| compound | symmetry | case | measured | theory | remark | result |
|---|---|---|---|---|---|---|
| BaS | P63/mmc | (11-20) surface, 8.7 Å film | - | r²SCAN | - | surface energy 0.6 J/m² |
| Cu3Au-type La3In(1 1 1) surface | - | 11.7 Å film | - | r²SCAN | doubtful | density of states within about 0.2 eV of the Fermi level 1.201 states/eV per atom |
| orthorhombic ordered Sn0.5Ge0.25Si0.25O2 | Cmm2 | - | - | LDA | - | lattice constant a 6.350 Å; lattice constant b 6.366 Å; lattice constant c 5.997 Å |
| tetragonal Cd2HgS3 | I-4m2 | V_Hg[0] center, under +1% of biaxial strain in the (001) plane, 30-atom cell | - | HSE06 | doubtful | net spin moment of the cell 0.243 μB; largest spin moment on one atom 0.016 μB |
| rhombohedral PbSi9(11-20) surface | R3m | 7.9 Å film | - | LDA | - | density of states at the Fermi level 0.266 states/eV per atom |
| stannite Cu2CdGeSe4 | I-42m | As_Se center, 6.25% As | - | r²SCAN | - | lattice constant a 5.760 Å; lattice constant c 11.14 Å; mean distance from the doped site to its 4 nearest neighbours 2.420 Å; change in volume per atom -0.103 % |
| tetragonal TiTaO4(1 0 0) surface | I-4m2 | 5.9 Å film | - | GGA-PBE | - | surface energy 0.8 J/m² |
| rhombohedral SiC3(11-20) surface | R3m | 5.6 Å film | - | r²SCAN | - | ionization potential 5.2 eV |
| orthorhombic CoPtSi2(1 0 0) surface | Pmn21 | 8.6 Å film | - | r²SCAN | doubtful: it includes the strain energy of another functional's geometry | surface energy 2.1 J/m² |
| orthorhombic In2Ga4P3Sb3 | Pmm2 | Sn_In center, 1 in 4 | - | MACE-MPA-0 (machine-learned potential) | - | substitution energy 0.2 eV |
| face-centered cubic Pd(1 1 1) surface | - | 4.5 Å film | Pd (fcc, Fm-3m): mean surface energy 2.1 J/m² | LDA | doubtful: it includes the strain energy of another functional's geometry | surface energy 1.9 J/m² |
| PdSi | - | (100) film, about 11 Å thick | - | GGA-PBEsol | - | density of states within about 0.2 eV of the Fermi level 0.401 states/eV per atom |
| rhombohedral ordered NaCl0.5Br0.5 | R-3m | V_Na[0] center, 28-atom cell | - | r2SCAN+rVV10 | - | computed widest gap near the Fermi level 5.187 eV; computed gap between filled and empty levels 0.000 eV |
| tetragonal BaTiO3 | - | V_Ti[0] center, 40-atom cell, from the pure elements | - | PET-OMat-S (machine-learned potential) | - | defect formation energy 13.6 eV |
| Fe | - | (111) film, about 7 Å thick, with Co for the outermost Fe | - | LDA (VWN) | - | net moment 2.2 μB per atom |
| AlIn2Se2S | - | sheet | - | r²SCAN | - | mean distance to the nearest neighbour 2.473 Å; height between the outermost atoms 5.239 Å; lattice constant a 3.878 Å; lattice constant b 20.20 Å; mean distance from In to its 4 nearest neighbours 2.644 Å; mean distance from Al to its 4 nearest neighbours 2.478 Å |
| LaAl6 | P4/nbm | Ba substituting for La, 1 in 4 | - | GGA-PBEsol | - | density of states within about 0.4 eV of the Fermi level 0.311 states/eV per atom |
| rhombohedral C | R-3m | sheet, 2 layers | C (graphene monolayer, P63/mmc): work function 4.4 eV (monolayer, UPS) | rev-vdW-DF2 | doubtful | work function 4.4 eV |
| LaZnSbO | - | (100) film, about 8 Å thick (on the ordered crystal's own axes) | - | HSE06 | - | electron affinity 2.1 eV |
| tetragonal ScCuP2(1 0 0) surface | P4/nmm | 3.6 Å film | - | GGA-PBE | - | mean distance to the nearest neighbour 2.365 Å; distance between the film's outermost nuclei 2.966 Å; shortest distance between two atoms 2.294 Å |
| Li3Ag | Fm-3m | neutral Ag vacancy, 32-atom cell | - | WC | - | density of states within about 0.4 eV of the Fermi level 0.368 states/eV per atom |
| tetragonal ordered Si0.25Ge0.75 | P-4m2 | - | - | GGA-PBEsol | - | computed band gap 0.2 eV |
| trigonal ordered CdSe0.5Te0.5(11-20) surface | P3m1 | 6.7 Å film | - | HSE06@PBE | - | computed band gap 2.4 eV |
| trigonal ordered Mg0.25Cd0.25Hg0.25Zn0.25S | P3 | - | - | PET-MAD-S 1.6 (machine-learned potential) | - | energy of formation -0.9 eV per atom |